Formula & Symmetry & System & Method & Remark & Result & measured \\
\hline
Ba4Al6O12Te & I-43m, No. 217 & - & r2SCAN+rVV10 & - & elastic shear modulus 42 GPa; elastic modulus 109 GPa & - \\
Zn20Ge2Si18AsN39 & P1, No. 1 & - & r²SCAN & - & V/N 11 A^3/atom & - \\
Li2C2 & Immm, No. 71 & - & r²SCAN & - & V/N 12 A^3/atom & volume = 11.99 Å³/atom (diffraction) \\
Cd4Te3Se & Pmm2 & - & r2SCANh & - & formation energy per atom -0.7 eV per atom & - \\
NiMoO4 & Cmcm, No. 63 & (112) surface plane & HSE06, as a correction to r2SCAN+U+rVV10 & - & IP_HSE06 8.93 eV; electron affinity χ of the lowest-energy surface calculated with HSE06 4.32 eV & - \\
ordered Mg1.5Hg0.5OF2 & C2/m, No. 12 & - & HSE & - & V/N 15 A^3/atom & - \\
ScTaC2 & Fd-3m, No. 227 & - & r²SCAN & - & magnetic moment 0.0 μB/atom & - \\
Lu2OF4 & Pmc21, No. 26 & - & r²SCAN & - & formation energy per atom -4.3 eV per atom & - \\
Ca5Al6O14 & Cmc21 & - & r²SCAN & - & magnetic moment 0.0 μB/atom & - \\
LiV3O4 & R-3m, No. 166 & - & r²SCAN & - & formation energy per atom -2.4 eV per atom & - \\
ScPSe & Pnma & - & GGA-PBEsol & - & D_calc 4.89 g/cc; decomposition energy ΔEd (compound minus competing phases) -40 meV per atom; total density of states (TDOS) at EF 0.10 per eV per atom & - \\
Mn2CrTaO6 & R32, No. 155 & (0001) surface plane & r2SCAN+U & may be polar & surface energy γ 1.7 J/m^2 & - \\